Q: What does r2SCAN+U give for RbTl₂V₃F₁₂ (R3̄m)?
A: The me* is 8.70 m_0.

Task: estimate the DFT (r2SCAN) result for YGa₂Ge₂ (P3̄m1).
Answer: reflectance at 450 nm 54 %, reflectance at 550 nm 55 %, reflectance at 633 nm 55 % and reflectance at 650 nm 55 %

Q: What does r2SCAN+U+rVV10 give for CsBiCuCl6 (C2)?
A: The ΔHf is -1.26 eV/atom.

Task: estimate the r2SCAN shifted to the HSE06 gap result for AgCu2RuF8 (P-1).
Answer: static refractive index n(0) 2.15, optical permittivity ε_opt 4.63, index of refraction at 589 nm 3.51, optical anisotropy Δn in the long-wavelength limit 0.612, optical birefringence at 589 nm 2.447 and threshold energy for direct absorption of 1 per micrometer 2.06 eV

Task: estimate the DFT (r2SCAN) result for Hf₂TaNb₅ (I4/mmm).
Answer: V/N 19.1 A^3/atom

Task: estimate the DFT (r2SCAN) result for Mg2PtIn (P4/mmm).
Answer: D(EF) 0.26 per eV per atom

In experiments on NiSO4 (Cmcm), the refractive index is 1.723 (powder, at 589 nm, greatest principal value, grain immersion in white light) and the refractive index is 1.695 (powder, at 589 nm, least principal value, grain immersion in white light).
Task: estimate the r2SCAN+U shifted to the HSE06 gap result for nickel sulfate (NiSO₄) (Pmn2₁).
Answer: n (E ∥ a, λ = 589 nm) 1.74, refractive index along the b axis at 589 nm 1.78 and c-axis refractive index at 589 nm 1.79

Task: estimate the DFT (r2SCAN) result for BaAg₃F₆ (Cmmm).
Answer: slope of Eg versus pressure -40.4 meV/GPa, calculated slope of Eg versus the natural logarithm of volume 2.07 eV, calculated change in the smallest direct energy gap per unit volumetric strain 1.74 eV, log-log slope of magnetic moment versus volume 1.15 and inverse volume compressibility 51.2 GPa

Task: estimate the DFT (r2SCAN) result for Hf3Ni12Sn (P4/mmm).
Answer: per-atom electron population of the occupied Sn(5p) states 3.0 and occupied Sn 5p band center relative to the Fermi level -4.76 eV

Task: estimate the DFT (r2SCAN) result for CsRbIrF₆ (P312).
Answer: V/N 23.1 A^3/atom

Q: What does r2SCAN+U give for BaMn(SO₄)₂ (C2/m)?
A: The hole effective mass along a is 3.5 m_0 and the hole effective mass along b is 8.3 m_0.

Task: estimate the DFT (r2SCAN) result for Sc2MnIr3Si4 (P-4m2).
Answer: calculated band-gap energy 0.00 eV

Task: estimate the r2SCAN+rVV10 result for C₁₇H₁₆HgO₂S₂ (P2₁).
Answer: b-axis electron effective mass 2.4 m_0, effective electron mass at 6° to the a* axis 11 m_0 and electron effective mass at 6° from the c axis 48 m_0

Q: What does r2SCAN+rVV10 give for RbAg₂PS₄ (I4̄2m)?
A: The ΔHf is -0.59 eV/atom.

Task: estimate the hybrid DFT (HSE06) result for C40H24F4N2O8Ru2 (P-1).
Answer: calculated band-gap energy 0.89 eV

Q: What does r2SCAN+rVV10 give for Rb₄Sm₃BiS₈ (R3̄m)?
A: The E above hull is 0.0 meV/atom and the density is 4.63 g/cm3.